| Formula | Space group | System | measured | Theory | Result |
|---|---|---|---|---|---|
| monoclinic NbTe₂ | - | - | volume = 26.20 Å³/atom (diffraction) | r2SCAN+D3(BJ) | mean atomic volume 26.3 Å³ per atom |
| SrPbTiSnO6 | Pmmm | - | - | LDA+U | mean atomic volume 12.6 Å³ per atom |
| orthorhombic B4 Co1 Fe1 Ni2 | No. 25 | ordered, space group Pmm2, 60% unlike pairs | - | LDA | density of electronic states g(E) within roughly 0.4 eV on either side of the Fermi level 0.475 states/eV per atom; spin polarization near EF -8.29 %; maximum site-projected spin moment 1.313 μB |
| Cd2SSe | P3m1 | +3% biaxial strain in the (11-20) plane, other dimensions held | - | MACE-MPA-0 (machine-learned potential) | lowest zone-center optical phonon frequency (negative if imaginary) 41.37 1/cm |